{"formula": "Cd4GeSiO8", "sg": "P2/m, no. 10", "xc": "DD-RSH-CAM", "calculated VBM–CBM gap [eV]": 3.3}
{"formula": "Nb", "sg": "Pm-3n", "xc": "PBEsol", "VRH Poisson's ratio": 0.491, "longitudinal sound velocity vl (polycrystalline) [km/s]": 4.594, "polycrystalline transverse sound velocity [km/s]": 0.622, "elastic-constant Debye temperature TD [K]": 81.02, "measured": "Nb (Im-3m): longitudinal speed of sound 5068 m/s (293 K), transverse speed of sound 2092 m/s (293 K), Debye temperature 275 K (compiled low-temperature limit); Nb (bcc, Im-3m): Poisson's ratio 0.397"}
{"formula": "Nb3CrAl2C2", "sg": "P3m1", "xc": "HSE12s", "calculated VBM–CBM gap [eV]": 0.0}
{"formula": "TaAs", "sg": "P-62m", "xc": "SCAN", "N(E) within ~0.2 eV of EF [states/eV per atom]": 0.408}
{"formula": "PtNb2S4Se2", "sg": "C2/m, no. 12", "xc": "r2SCAN+D3(BJ)", "minimum first-shell coordination distance d_min of S [Å]": 2.322, "distance from sulfur to the furthest atom in its first coordination sphere [Å]": 2.602}
{"formula": "Ga4Al3N7", "sg": "R3m, no. 160", "xc": "PET-OMat-S (machine-learned potential)", "formation enthalpy [eV/atom]": -0.6}
{"formula": "InSiS3", "sg": "P-31m", "case": "+3% uniaxial strain along [1-100]", "xc": "rev-vdW-DF2", "cell volume per atom [Å³ per atom]": 22}
{"formula": "BaRhO6I", "sg": "P312, no. 149", "case": "at 10 GPa", "xc": "DD-r2SCANH", "calculated lowest direct bandgap [eV]": 4.766}
{"formula": "Zr2TiMo9", "sg": "Immm", "xc": "HSEsol", "calculated VBM–CBM gap [eV]": 0.0}
{"formula": "MgAt2", "sg": "I-42d, no. 122", "xc": "PET-MAD-S 1.6 (machine-learned potential)", "remark": "doubtful: it relaxed to a cell whose proportions differ from the given one's by over 8%", "formation enthalpy [eV/atom]": -1.1}
{"formula": "Rb2AgRhF6", "sg": "Fm-3m", "xc": "SCAN", "calculated lowest direct bandgap [eV]": 2.049}
{"formula": "Sr2WTiO6", "sg": "C2/m, no. 12", "case": "-0.8% uniaxial strain along [100]", "xc": "HISS", "calculated VBM–CBM gap [eV]": 0.0}
{"formula": "WMoSi3C5", "sg": "R3m, no. 160", "xc": "r2SCAN", "cell volume per atom [Å³ per atom]": 11}
{"formula": "C4H4GaI3N2", "sg": "P-1", "case": "-3.6% biaxial strain in the (010) plane", "xc": "HISS+SOC", "calculated VBM–CBM gap [eV]": 3.5}
{"formula": "SrNiGa6", "sg": "P4/mmm, no. 123", "case": "on the lattice of CaNiGa6", "xc": "optPBE-vdW", "N(E) within ~0.2 eV of EF [states/eV per atom]": 0.301}
{"formula": "LuCoC2", "sg": "P4/nmm, no. 129", "xc": "r2SCAN", "B0 [GPa]": 208}
{"formula": "1T-TaS2", "case": "-2% uniaxial strain along [11-20]", "xc": "rev-vdW-DF2", "cell volume per atom [Å³ per atom]": 19, "measured": "unstrained TaS2 (Fmm2): volume 35.06 Å³/atom (diffraction)"}
{"formula": "SnS", "sg": "P63/mmc, no. 194", "case": "at 1.5 GPa", "xc": "PBEsol", "volumetric mass density [g cm⁻³]": 5.425, "mean distance to the closest neighbouring atom [Å]": 2.864, "min. NN distance for Sn [Å]": 2.864, "measured": "SnS (herzenbergite, Pnma) at ambient pressure: density 5.197 g/cm³ (calculated from cell, X-ray)"}
{"formula": "Sc3InN4", "sg": "Pm-3m, no. 221", "xc": "PBEsol", "cell volume per atom [Å³ per atom]": 12}
{"formula": "monoclinic MnGeO3", "case": "no spin", "xc": "r2SCAN", "cell volume per atom [Å³ per atom]": 12, "measured": "MnGeO3 (Pbca): volume 12.20 Å³/atom (diffraction)"}
{"formula": "Ti2W2Co2NiPt", "sg": "Cmmm", "case": "-1% biaxial strain in the (001) plane", "xc": "HSE06", "N(E) within ~0.2 eV of EF [states/eV per atom]": 0.593}
{"formula": "HfSe3", "sg": "Cmcm, no. 63", "case": "+0.5% biaxial strain in the (010) plane", "xc": "HSE06+D3", "lattice parameter a [Å]": 5.392, "b-axis lattice constant [Å]": 19.28, "cell parameter along the c axis [Å]": 3.729, "volumetric mass density [g cm⁻³]": 7.116, "mean distance to the closest neighbouring atom [Å]": 2.522, "minimum first-shell coordination distance d_min of Hf [Å]": 2.699}
{"formula": "Ti2O", "sg": "P42/mnm, no. 136", "xc": "HSE06", "cell volume per atom [Å³ per atom]": 12}
{"formula": "MgBi2O6", "sg": "P-421m", "xc": "MACE-MPA-0 (machine-learned potential)", "B0 [GPa]": 108}